Experimentally, unstrained C1 Si1 (R3m) has a volume of 10.36 Å³/atom (diffraction). At the SCAN+rVV10 level, C1 Si1 [Cmmm] (biaxial ε∥ = +0.8%, (001) plane) shows a volume of 14.6 Å^3/atom. Measurements on Si (Fd-3m) find a volume of 20.02 Å³/atom (300 K, diffraction). At the Tersoff (force field) level, ST12 Si shows a volume of 19.1 Å^3/atom. In experiments on unstrained ZrMo2O8 (Pmn21), the volume is 17.87 Å³/atom (diffraction). According to r2SCAN meta-GGA, ZrMo2O8 [Pmn21] (+1% uniaxial strain along [001]) has a volume of 18.2 Å^3/atom. According to r2SCAN meta-GGA, Be2 Cd1 S2 Se1 [C222] has a volume of 17.1 Å^3/atom. According to r2SCAN meta-GGA, Ge3 O14 Si1 Y4 [Pm] has a volume of 13.5 Å^3/atom. When unstrained C1 Co2 (Pnnm) is measured, the volume is 9.38 Å³/atom (diffraction). According to MACE-MPA-0 (machine-learned potential), C1 Co2 [Pnnm] (-2.4% axial strain in the [100] direction) has a volume of 9.1 Å^3/atom. At the r2SCAN meta-GGA level, Al1 Mo1 W4 [P4/mmm] shows a volume of 15.6 Å^3/atom. According to SG4, Pb3 Pt2 Se2 Te3 [R3m] has a volume of 25.5 Å^3/atom. At the PET-OMat-S (machine-learned potential) level, Hg2 Mg1 S3 [Cm] shows a volume of 25.6 Å^3/atom. According to SCAN+rVV10, Cu1 In1 Pt2 [Fm-3m] has a volume of 15.1 Å^3/atom. At the DFT (PBEsol) level, Ca1 Ga2 Pt4 Sr3 [C2] shows a volume of 22.5 Å^3/atom. At the DFT (PBEsol) level, Ag1 C2 F2 O6 Rb5 [Pm] shows a volume of 18.2 Å^3/atom. According to r2SCAN meta-GGA, C3 Pb1 Si3 Sn1 [Pm] (biaxial ε∥ = +1%, (001) plane) has a volume of 16.2 Å^3/atom. At the DFT (PBEsol) level, Ba1 F6 Sn1 [R-3m] shows a volume of 15.0 Å^3/atom. According to r2SCAN+rVV10, ScZrNi4Ga2 [P-6m2] has a volume of 14.2 Å^3/atom. At the vdW-DF2 level, Ga2 Ir1 Sc1 [Cmcm] (-3% axial strain in the [010] direction) (remark: doubtful: it relaxed to a cell whose proportions differ from the given one's by over 8%) shows a volume of 18.5 Å^3/atom. According to DFT (PBEsol), Hg4 Mg1 S1 Te4 [Imm2] has a volume of 32.0 Å^3/atom. At the SevenNet-l3i5 (machine-learned potential) level, Rb3ClBr2 [P-3m1] (at 0.5 GPa) shows a volume of 39.6 Å^3/atom. At the PET-OMAD-S+D3(BJ) (machine-learned potential) level, Cu2GaAlSe4 [I-4] shows a volume of 20.7 Å^3/atom. According to r2SCAN meta-GGA, SrCa3Pt [Pm-3m] has a volume of 37.4 Å^3/atom. According to HSE06+D3, Ca1 Cl2 N2 [C2/m] (biaxial ε∥ = +0.8%, (001) plane) has a volume of 26.8 Å^3/atom. At the DFT (PBEsol) level, Ga2NP [R3m] (-1% uniaxial strain along [1-100]) shows a volume of 15.5 Å^3/atom. According to DFT-LDA, Cu2 Ir1 [Cmcm] has a volume of 12.2 Å^3/atom. According to vdW-DF2, C1 Co1 N2 [P63/mmc] has a volume of 9.7 Å^3/atom. When unstrained Ge1 O2 (P42/mnm) is measured, the volume is 9.26 Å³/atom (diffraction). At the DFT-LDA level, Ge1 O2 [Pna21] (+1% axial strain in the [100] direction) shows a volume of 14.8 Å^3/atom. According to SG4, AlB4P3As2 [R3m] (at 1.5 GPa) has a volume of 13.6 Å^3/atom. According to r2SCAN meta-GGA, Ir2ZnGa [P4/mmm] has a volume of 13.6 Å^3/atom. At the OFR2 level, Ag1 Cs3 K2 Sb2 [R-3m] (biaxial ε∥ = -4.5%, (0001) plane) shows a volume of 37.1 Å^3/atom. Measurements on unstrained WCo3 (P63/mmc) find a volume of 11.69 Å³/atom (diffraction). At the BEEF-vdW level, D019 WCo3 [P63/mmc] (biaxial ε∥ = +1.5%, (10-10) plane) shows a volume of 11.9 Å^3/atom. At the SevenNet-0 (machine-learned potential) level, Ba3 In1 O1 [Pm-3m] shows a volume of 34.1 Å^3/atom. According to r2SCAN meta-GGA, Ge1 O6 Y2 Zn1 [R3] has a volume of 11.4 Å^3/atom. According to HISS+SOC, Au3InSnBi [R3] has a volume of 23.2 Å^3/atom.